Simulation summary

Calculations on MoSeTe (P6₃mc, #186) (P = 8 GPa) with rev-vdW-DF2 (remark: without LO-TO splitting) yield a highest zone-center phonon frequency of 331 cm-1.

Calculations on Al₄P₃N (P4̄3m, #215) with GGA-PBEsol yield a bulk modulus of 104 GPa.

Calculations on cubic TiBaO₃ (under biaxial strain of -2.4% in the (001) plane) with LDA yield a hole mass (harmonic mean over directions) of 1.087 m_e, an energy relative to the unstrained cell of 19.10 meV/atom and a mean in-plane stress, positive in tension of -10.76 GPa.

Calculations on ferroelectric orthorhombic HfO₂ (under biaxial strain of -1% in the (001) plane) with GGA-PBE yield a longest distance from Hf to its first shell of neighbours of 2.232 Å and a strain normal to the (001) plane of 0.597 %.

Calculations on NiFe₄ (Fmmm, #69) with LDA (remark: doubtful: it includes the strain energy of another functional's geometry) yield a formation energy of 0.03 eV/atom.

Calculations on K₃Rb₂Cl₅ (C2/m, #12) (under biaxial strain of +2% in the (001) plane) with GGA-PBEsol yield a mean electron effective mass of 0.38 m_e.

With LDA, we obtain for Pt₄LuP₂ (P4₂/mnm, #136) a density of states within about 0.4 eV of the Fermi level of 0.337 states/eV per atom.

Calculations on Al₂Ga₄P₅As (Cm, #8) (under biaxial strain of +1% in the (001) plane) with GFN1-xTB (tight binding) yield an energy relative to the unstrained cell of 1.620 meV/atom and a mean in-plane stress, positive in tension of 1.160 GPa.

Calculations on GeSi3 (P-4m2) with vdW-DF2 yield a volume of 22.7 Å³/atom.

With LDA, we obtain for GaAl₂BAs₄ (P4̄2m, #111) a volume of 19.9 Å³/atom.

With GGA-PBE, we obtain for Ta₂ScYO₈ (C2, #5) a calculated smallest direct gap of 3.891 eV.

With GGA-PBE, we obtain for Rb2S3 (Cmc21) a volume of 31.0 Å³/atom. In experiments on Rb2S3 (Cmc21), the volume is 30.28 Å³/atom (diffraction).

Calculations on KF (Fm-3m) (-2% uniaxial strain along [001]) with PBE+D3(BJ) yield an energy relative to the unstrained cell of 1.731 meV/atom and a uniaxial stress, positive in tension of -1.507 GPa.

Calculations on wurtzite AlSb (P6₃mc, #186) with WC yield an elastic constant C33 of 112.2 GPa, an elastic constant C44 of 23.17 GPa, a Poisson's ratio (Hill average) of 0.276, a Vickers hardness (empirical estimate) of 4.343 GPa, a longitudinal speed of sound in a polycrystal of 4.716 km/s and a transverse speed of sound in a polycrystal of 2.622 km/s. Measurements on AlSb (F-43m) find a Knoop hardness of 4 GPa, a longitudinal speed of sound of 4.85 km/s (298 K) and a transverse speed of sound of 2.84 km/s. Measurements on AlSb (zincblende, F-43m) find a Poisson's ratio of 0.33.

With r²SCAN, we obtain for SnHfZn₂O₆ (R3, #146) a calculated smallest direct gap of 3.381 eV.

With PET-OMAD-S (machine-learned potential), we obtain for YSc4N5 (R-3m) (remark: without LO-TO splitting) a highest zone-center phonon frequency of 643 cm-1.